DFT results

* CsNiO2 in I-42d: DFT-HSE06 site magnetic moment (max.) 1.92 μB, saturation magnetization 0.00 T, E(lowest non-FM order) − E(FM) -249 meV per magnetic atom
* CoSn2O2F3 in Pc: r2SCAN+U+rVV10 site magnetic moment (max.) 2.61 μB, saturation magnetization 0.00 T, E(lowest non-FM order) − E(FM) -7 meV per magnetic atom
* BeNiHfS4 in P4_122: r2SCAN+rVV10 site magnetic moment (max.) 1.40 μB, saturation magnetization 0.00 T, E(lowest non-FM order) − E(FM) -19 meV per magnetic atom
* MnPdPt in Pmmm: DFT-r2SCAN site magnetic moment (max.) 4.07 μB, saturation magnetization 0.30 T, abs(P(EF)) 3 %, E(lowest non-FM order) − E(FM) -135.5 meV per magnetic atom
* CoGa2VTe6 in R-3m: r2SCAN+rVV10 site magnetic moment (max.) 2.36 μB, saturation magnetization 0.00 T, abs(P(EF)) 0.00 %, E(lowest non-FM order) − E(FM) -27.1 meV per magnetic atom
* Zr2Os3Zn in P63/mmc: DFT-r2SCAN site magnetic moment (max.) 0.49 μB, saturation magnetization 0.18 T, abs(P(EF)) 17 %, E(lowest non-FM order) − E(FM) 5 meV per magnetic atom
* NbVTe3 in P3m1: r2SCAN+rVV10 (remark: the magnetic order is undecided) site magnetic moment (max.) 2.03 μB, saturation magnetization 0.00 T, abs(P(EF)) 0.00 %, E(lowest non-FM order) − E(FM) -1.8 meV per magnetic atom
* ThMnSiH in P4/nmm: DFT-r2SCAN site magnetic moment (max.) 3.01 μB, saturation magnetization 0.00 T, abs(P(EF)) 0.00 %, E(lowest non-FM order) − E(FM) -53 meV per magnetic atom
* low-temperature Mn4Al11: DFT-r2SCAN site magnetic moment (max.) 2.62 μB, saturation magnetization 0.12 T, abs(P(EF)) 10 %
* CoPd5Ge2Si in Amm2: DFT-r2SCAN site magnetic moment (max.) 1.72 μB, saturation magnetization 0.00 T, abs(P(EF)) 0.00 %, E(lowest non-FM order) − E(FM) -8 meV per magnetic atom
* YC in Pna21: r2SCAN+rVV10 (remark: the magnetic order is undecided) site magnetic moment (max.) 0.02 μB, saturation magnetization 0.01 T, abs(P(EF)) 20 %
* MgMn8V3W4O24 in R3: r2SCAN+U (remark: the magnetic order is undecided) site magnetic moment (max.) 4.14 μB, saturation magnetization 0.03 T
* Ni6Pt5 in P1: DFT-r2SCAN site magnetic moment (max.) 0.99 μB, saturation magnetization 0.57 T, abs(P(EF)) 57 %, E(lowest non-FM order) − E(FM) 50 meV per magnetic atom
* Lu2Cr6MoN9 in R-3: DFT-HSE06 site magnetic moment (max.) 2.47 μB, saturation magnetization 0.00 T
* Ba4ZnScOsMoO12 in P4/mmm: r2SCAN+U+rVV10 site magnetic moment (max.) 1.29 μB, saturation magnetization 0.00 T, E(lowest non-FM order) − E(FM) -51 meV per magnetic atom
* BiTa2S7 in Pm: r2SCAN+rVV10 site magnetic moment (max.) 0.06 μB, saturation magnetization 0.00 T, abs(P(EF)) 2 %, E(lowest non-FM order) − E(FM) 4 meV per magnetic atom
* Y4B in Pmma: DFT-r2SCAN (remark: the magnetic order is undecided) site magnetic moment (max.) 0.46 μB, saturation magnetization 0.21 T, abs(P(EF)) 4 %, E(lowest non-FM order) − E(FM) 0.0 meV per magnetic atom
* Nb2Fe3Al in P6_3/mmc: DFT-r2SCAN site magnetic moment (max.) 2.29 μB, saturation magnetization 0.00 T, abs(P(EF)) 0.00 %, E(lowest non-FM order) − E(FM) -31 meV per magnetic atom
* Co2RuSb4 in I4/mmm: r2SCAN+rVV10 (remark: the magnetic order is undecided) site magnetic moment (max.) 0.76 μB, saturation magnetization 0.05 T, abs(P(EF)) 6 %, E(lowest non-FM order) − E(FM) 2 meV per magnetic atom
* Fe2MoO6 in R3m: DFT-HSE06 site magnetic moment (max.) 3.88 μB, saturation magnetization 0.00 T, E(lowest non-FM order) − E(FM) -184 meV per magnetic atom
* RuNbO4 in I4_1md: DFT-PBEsol (remark: the magnetic order is undecided) site magnetic moment (max.) 0.34 μB, saturation magnetization 0.12 T, abs(P(EF)) 34 %, E(lowest non-FM order) − E(FM) 2 meV per magnetic atom
* Ni3In2O6 in C2/m: r2SCAN+U site magnetic moment (max.) 1.69 μB, saturation magnetization 0.00 T, E(lowest non-FM order) − E(FM) -3.7 meV per magnetic atom
* chromium ditelluride (CrTe2) in Pa-3: DFT-r2SCAN site magnetic moment (max.) 3.41 μB, saturation magnetization 0.00 T, abs(P(EF)) 0.00 %, E(lowest non-FM order) − E(FM) -28 meV per magnetic atom [experiment: CrTe2 (P-3m1): saturation moment per atom = 0.5667 μB]
* nickel aluminate (NiAl2O4) in R-3m: r2SCAN+U+rVV10 (remark: the magnetic order is undecided) site magnetic moment (max.) 1.71 μB, saturation magnetization 0.31 T, E(lowest non-FM order) − E(FM) 0.0 meV per magnetic atom